Calculated properties

Q: What does DFT (PBEsol) give for ordered LaAs0.4P0.4Sb0.2 (C2/m, no. 12)?
A: The P–neighbour distance averaged over the 6 closest atoms is 3.020 Å and the As–neighbour distance averaged over the 6 closest atoms is 3.058 Å.

Task: estimate the DFT (r2SCAN) result for the (010) face of Rh3GeBi2 (Cmc2_1, no. 36) (10.1 Å thick).
Answer: average nearest-neighbor distance 2.519 Å, slab thickness between the outermost nuclei 8.932 Å and shortest interatomic distance 2.381 Å

Q: What does r²SCAN+SOC give for a neutral Ga-on-Ag antisite in Au5AgGa (P4/mmm) (28-atom cell)?
A: The N(E) within ~0.4 eV of E_F is 0.296 states/eV per atom.

Q: What does hybrid DFT (HSE06) give for CuRh2O4 (I41/amd)?
A: The N(E) within ~0.4 eV of E_F is 0.036 states/eV per atom, the near-E_F spin polarization is -46.27 % and the largest single-site spin moment (m_max) is 0.741 Bohr magnetons.
Experimentally, CuRh2O4 (I41/amd) has an ordered moment of 0.56 μB (tetragonally distorted spinel, powder, for Cu, 4 K, neutron scattering).

Q: What does hybrid DFT (HSE06) give for a (100) film of BaSr8Ca4 (ca. 7 Å thick, in the ordered crystal's own setting, outermost Ca sites occupied by Li)?
A: The E_vac − E_F is 2.57 eV.

Q: What does DFT (PBEsol) give for a neutral missing Se atom (v_Se) (next to 1 Ag, 1 Mn and 2 Sn) in AgMnSnSe4 (Imma, no. 74) (28-atom supercell)?
A: The average displacement of first-nearest-neighbor atoms away from the defect site is -0.440 Å and the maximum host-atom displacement Δr_max is 1.406 Å.

Task: estimate the DFT (PBEsol) result for the (110) face of Zr2NbBi (P4/mmm, no. 123) (7.8 Å thick).
Answer: N(E) within ~0.2 eV of E_F 1.135 states/eV per atom

Task: estimate the BLYP result for the (110) face of La8PtAu2 (C2/m, no. 12) (5.0 Å thick) (remark: doubtful: it includes the strain energy of another functional's geometry).
Answer: surface energy 0.63 J/m2

Q: What does DFT (LDA) give for a (110) film of MgNbCo2 (about 11 Å thick)?
A: The E_vac − E_F is 4.48 eV.

Task: estimate the AM05 result for K incorporated on the Sr sublattice (K_Sr) in BaSrPtZn (R3m, no. 160) (1 of 7 replaced).
Answer: N(E) within ~0.4 eV of E_F 0.572 states/eV per atom

Q: What does hybrid DFT (HSE06) give for RbBS2 (R-3c)?
A: The computed bandgap is 3.88 eV.

Task: estimate the r²SCAN+rVV10 result for Fe4Cu3CdO12 (Im-3, no. 204).
Answer: N(E) within ~0.4 eV of E_F 0.235 states/eV per atom, near-E_F spin polarization 13.16 % and largest single-site spin moment (m_max) 3.249 Bohr magnetons

Q: What does DFT (r2SCAN) give for Nb4Ru4CN3 (I4mm, no. 107)?
A: The density is 9.538 g/cm^3, the average nearest-neighbor distance is 2.089 Å, the lattice parameter a is 4.297 Å, the lattice parameter c is 15.65 Å, the N–neighbour distance averaged over the 6 closest atoms is 2.164 Å and the C–neighbour distance averaged over the 6 closest atoms is 2.154 Å.

Task: estimate the hybrid DFT (HSE06) result for the (11-20) face of SrPdSb (P6_3/mmc, no. 194) (9.0 Å thick) (remark: doubtful: it includes the strain energy of another functional's geometry).
Answer: surface energy 0.88 J/m2

Task: estimate the hybrid DFT (HSE06) result for Zn13Fe2S6Se9 (P1, no. 1) (long dopant–dopant distance).
Answer: computed widest gap in the density of states around E_F 2.479 eV, computed HOMO-LUMO energy gap ΔE_HL 2.479 eV, net μ_spin per cell 8 Bohr magnetons and largest single-site spin moment (m_max) 3.560 Bohr magnetons

Q: What does PET-OMat-S (machine-learned potential) give for ordered Zr0.5Ti0.5Si0.5Ge0.5 (Pm, no. 6)?
A: The G_Hill is 72.44 GPa, the Young's modulus (Voigt–Reuss–Hill average) is 183.5 GPa, the Poisson's ratio (Voigt–Reuss–Hill average) is 0.267, the longitudinal wave speed c_L in a polycrystal is 6.244 km s⁻¹, the isotropic aggregate V_S is 3.522 km s⁻¹ and the Debye temperature from elastic constants is 453.2 K.

Task: estimate the hybrid DFT (HSE06) result for the (001) surface of SrIrIn2 (Cmcm) (16.1 Å film).
Answer: computed bandgap 0.00 eV

Task: estimate the MACE-MPA-0+D3(BJ) (machine-learned potential) result for Sb2OSSe (C2/m, no. 12).
Answer: wavenumber of the lowest-lying optical phonon at the Brillouin zone centre (negative if imaginary) 43.49 1/cm

Q: What does DFT (PBEsol) give for Ag4Zn2Ga5 (C2/m, no. 12)?
A: The ΔH_f is -0.02 eV atom⁻¹.

Q: What does r²SCAN+D3(BJ) give for neutral interstitial Cu (Cu_i) in Rb2PdN2O4Cl2 (Cmce, no. 64) (44-atom supercell)?
A: The net μ_spin per cell is 1 Bohr magnetons and the largest single-site spin moment (m_max) is 0.260 Bohr magnetons.

Task: estimate the DFT (r2SCAN) result for Sn incorporated on the As sublattice (Sn_As) in SrCuAs (P6_3/mmc, no. 194) (doped with 4.17% tin).
Answer: lattice parameter a 4.253 Å, lattice parameter c 8.617 Å, average distance from the impurity site to the 3 nearest atoms 2.557 Å and ΔV_atom/V_atom 0.860 %

Q: What does vdW-DF3-opt1 give for a sheet of Sc2CF2 (P-3m1, no. 164) (1 ML)?
A: The E_vac − E_VBM is 5.12 eV.

Q: What does DFT (LDA) give for a sheet of ScOCl (Pmmn, no. 59) (2-layer-thick film)?
A: The computed bandgap is 4.09 eV.

Q: What does HSE12 give for Cs2KCrBr6 (Fm-3m, no. 225)?
A: The computed bandgap is 3.38 eV.

Q: What does hybrid DFT (HSE06) give for a neutral missing Y atom (v_Y) (12-fold site) in Y5AgCu2 (I4/mcm, no. 140) (supercell size: 32 atoms, reference: pure elements) (remark: doubtful: it includes the strain energy of another functional's geometry)?
A: The defect formation energy is 1.72 eV.

Q: What does BEEF-vdW give for GaSn2As (I-42d, no. 122)?
A: The N(E) within ~0.4 eV of E_F is 0.125 states/eV per atom.

Q: What does r²SCAN+rVV10 give for Zr substituting for V in Sc2VRh5B2 (P4/mbm) (1 in 4) (remark: doubtful: it includes the strain energy of another functional's geometry)?
A: The substitutional energy is -0.77 eV.

Q: What does DFT (LDA) give for the (100) face of YTi2Ir2 (I4/mmm, no. 139) (6.3 Å thick)?
A: The E_vac − E_F is 4.18 eV.

Task: estimate the N12 result for Ti incorporated on the Ga sublattice (Ti_Ga) in L21 Co2MnGa (1 of 8 replaced) (remark: doubtful: it includes the strain energy of another functional's geometry).
Answer: substitutional energy 0.24 eV

Task: estimate the r²SCAN-L result for Al incorporated on the In sublattice (Al_In) (site 2 of 4) in In4NAs3 (P2_1, no. 4) (1 of 16 replaced) (remark: doubtful: it includes the strain energy of another functional's geometry).
Answer: substitutional energy -0.63 eV

Q: What does hybrid DFT (HSE06) give for the (10-11) face of Mg7In2 (P-31m, no. 162) (8.1 Å thick)?
A: The E_vac − E_F is 3.75 eV.

Task: estimate the DFT (PBEsol) result for TmAl3 (Pm-3m, no. 221).
Answer: cell volume per atom 18.3 Å^3/atom